formula	space group	method	mean atomic volume [Å3/atom]	measured
Ti2MnTe4	P-3m1, No. 164	r2SCAN+rVV10	25.4	-
VO2(R)	-	r2SCAN+U	9.8	volume 9.77 Å³/atom (diffraction)
Al2Si	P21/m	r2SCAN	17.6	-
LaTiAs2	Fd-3m	r2SCAN+rVV10	22.4	-
TiCr2Ir3	Cmmm	r2SCAN	14.0	-
GaPt2Se5F	Pmm2, No. 25	r2SCAN+rVV10	20.9	-
Mn4CN	I-4m2, No. 119	optB86b-vdW	10.2	-
Zn4TiO5	Cmc21	r2SCAN+U	11.6	-